Calculated properties

Task: estimate the HSE06 hybrid DFT result for BaAgTeF (space group P4/nmm).
Answer: computed band gap 2.43 eV

Task: estimate the HSE06 hybrid DFT result for NaBe4P3 (space group P-3m1).
Answer: computed band gap 1.15 eV

Task: estimate the r2SCAN meta-GGA result for NaLi₂Cl₃ (space group Cmc2₁).
Answer: computed band gap 5.97 eV

Q: What does r2SCAN meta-GGA give for CsLiZnO₂ (space group I-4m2)?
A: The computed band gap is 3.13 eV.

Task: estimate the r2SCAN meta-GGA result for Rb₃PtH₅ (space group P4/mbm).
Answer: computed band gap 3.03 eV

Q: What does r²SCAN+U+rVV10 give for AlCrCl₆ (space group R3)?
A: The computed band gap is 2.90 eV.

Task: estimate the r²SCAN+rVV10 result for BiSiTe₃ (space group P-31m).
Answer: computed band gap 0.95 eV
In experiments on BiSiTe3 (R-3), the band gap is 0.25 eV (infrared absorption edge).

Q: What does HSE06 hybrid DFT give for MgC2 (space group P42/mnm)?
A: The computed band gap is 3.77 eV.

Q: What does r2SCAN meta-GGA give for LiBaP₃O₉ (space group R3)?
A: The computed band gap is 6.15 eV.

Task: estimate the HSE06+D3 result for BeIF (space group P2₁/c).
Answer: computed band gap 6.09 eV

Q: What does HSE06 hybrid DFT give for RbAgCdSe2 (space group I-4m2)?
A: The computed band gap is 1.59 eV.

Q: What does HSE06 hybrid DFT give for Cu₃VO₄ (space group I-42m)?
A: The computed band gap is 1.81 eV.
As measured, it has an optical gap of 1.17 eV (roughly, at an unstated temperature, by diffuse reflectance, on a powder).